| Formula | Space group | Case | Method | Remark | Result | observed |
|---|---|---|---|---|---|---|
| Ta2CaS6 | P-3 | nonmagnetic calculation | DFT-r2SCAN | - | volume 23.3 Å³/atom | - |
| Cu2AgSbS4 | I-42m | - | DFT-r2SCAN | - | bulk modulus 69 GPa | - |
| VScTe2 | P-3m1 | - | r2SCAN+rVV10 | - | largest atomic moment 2.47 μB; magnetisation 0.30 T; size of the spin polarisation at Fermi level 32 %; lead of parallel spins over the best other order 19 meV per magnetic atom | - |
| Ga3YO6 | P21/c | - | r2SCAN+rVV10 | - | formation energy -2.60 eV/atom | - |
| Al4NiCe | Cmcm | - | DFT-r2SCAN | - | volume 17.7 Å³/atom | volume = 18.17 Å³/atom (diffraction) |
| Al2PdFe | Pm-3m | - | DFT-r2SCAN | - | density 6.92 g/cm³; energy above competing phases 32 meV/atom; cohesive energy 4.54 eV/atom; states at Fermi level 0.38 per eV per atom | - |
| Al20Cu3Sb21 | P3 | - | DFT-r2SCAN | - | volume 28.3 Å³/atom | - |
| PH4Br | P4/nmm | - | r2SCAN+rVV10 | - | volume 12.7 Å³/atom | - |
| HgCsF2 | P4/nmm | - | DFT-HSE06 | - | calculated least direct gap 1.54 eV | - |
| CoMn3Si4(2-1-13) slab | R3 | - | DFT-r2SCAN | - | surface energy 1.94 J/m2 | - |
| InAuHg2Te4 | I-42m | - | r2SCAN+rVV10 | - | net magnetic moment 0.00 μB/atom | - |
| NbMg | P21/m | - | DFT-r2SCAN | - | net magnetic moment 0.00 μB/atom | - |
| AlFe3Nb2 | P63/mmc | - | DFT-r2SCAN | - | calculated band gap 0.00 eV | - |
| Sc2BiO5 | Pc | - | r2SCAN+rVV10 | - | calculated band gap 0.56 eV | - |
| orthorhombic molybdenum hexafluoride | - | nonmagnetic calculation | r2SCAN+U+rVV10 | - | formation energy -2.56 eV/atom | - |
| GaCr2N | P63/mmc | double counting: fixed, bands: pbesol, kelvin: 600 | PBEsol+DMFT at 600 K with no U on the anions and a fixed double counting | - | magnetic ions' share of the states at the poorer edge of the gap by DMFT, taken as 0 if there is no gap or a wide band sets it 0.00 % | - |
| W2InYN6 | R3 | - | DFT-r2SCAN | - | volume 12.2 Å³/atom | - |
| Ga2CrO5 | P2/m | - | r2SCAN+U | the magnetic order is undecided | largest atomic moment 1.97 μB; magnetisation 0.27 T; size of the spin polarisation at Fermi level 100 %; lead of parallel spins over the best other order 0.0 meV per magnetic atom | - |
| W2V6Nb | P-3m1 | - | DFT-r2SCAN | - | largest atomic moment 0.96 μB; magnetisation 0.00 T; size of the spin polarisation at Fermi level 0.00 % | - |
| P3O7 | Pnma | - | r2SCAN+rVV10 | - | density 2.83 g/cm³; energy above competing phases 29 meV/atom; cohesive energy 5.15 eV/atom | - |
| Na2Mg3Pb2 | Pmma | - | DFT-r2SCAN | - | formation energy -0.14 eV/atom | - |
| BaSrTiF6 | Imm2 | - | r2SCAN+U | - | formation energy -3.87 eV/atom | - |
| IrFe2MnO6 | Ibca | - | DFT-HSE06 | - | calculated least direct gap 1.77 eV; density 7.17 g/cm³ | - |
| VAsO5 | Cc | - | r2SCANh | - | calculated band gap 2.68 eV | - |
| ReSi18N30H11 | P1 | - | DFT-r2SCAN | - | density 3.05 g/cm³; energy above competing phases 74 meV/atom; cohesive energy 5.28 eV/atom | - |
| Ga5Cu3Ba | P21/c | - | DFT-r2SCAN | - | density 6.82 g/cm³; energy above competing phases 40 meV/atom; cohesive energy 3.39 eV/atom; states at Fermi level 0.25 per eV per atom | - |
| BeMn5B2 | I4/mcm | double counting: fixed, bands: r2scan, kelvin: 600 | r2SCAN+DMFT at 600 K with a fixed double counting, paramagnetic | - | paramagnet's gap by DMFT 0.0 eV; largest instantaneous local moment along one axis by DMFT 2.19 μB | - |
| Ba(VO)2(AsO4)2 | Cc | - | r2SCAN+U | - | largest altermagnetic splitting 0.01 eV; mean altermagnetic splitting 0.001 eV; lead of the best altermagnetic order over the best other 0.2 meV per magnetic atom | - |
| BeGeW2Te6 | P-1 | - | r2SCAN+rVV10 | - | volume 27.2 Å³/atom | - |
| CoVB4 | R-3m | - | DFT-r2SCAN | - | density 5.57 g/cm³; energy above competing phases 89 meV/atom; cohesive energy 6.10 eV/atom; states at Fermi level 0.36 per eV per atom | - |
| Sc3Sr3Sb4 | C2/m | - | DFT-r2SCAN | - | volume 31.1 Å³/atom | - |
| Mn4MgGe3 | Pnma | - | DFT-r2SCAN | - | volume 16.0 Å³/atom | - |